DFT results

monoclinic WMoS2Se2 (Cm), isolated sheet, 2-layer slab | r2SCAN+D3(BJ) | calculated smallest direct gap 1.537 eV; vs measured: WMoS2Se2 (alloy, P63/mmc): optical gap = 1.74 eV (nanostructure, UV-Vis absorbance)
stishovite (SiO2) (P42/mnm), (110) surface, 5.9 Å film | DFT-LDA (remark: doubtful: it includes the strain energy of another functional's geometry) | surface energy 1.6 J/m2; vs measured: SiO2 (phase not stated): mean surface energy = 0.287 J/m² (surface free energy in vacuo)
orthorhombic SnSiO4 (Cmmm), (010) facet, 6.5 Å thin film | DFT (PBE) | electron affinity 6.0 eV
wurtzite CdSe (P63mc), (10-10) surface, 7.5 Å film | PBE+D4 | surface energy 0.4 J/m2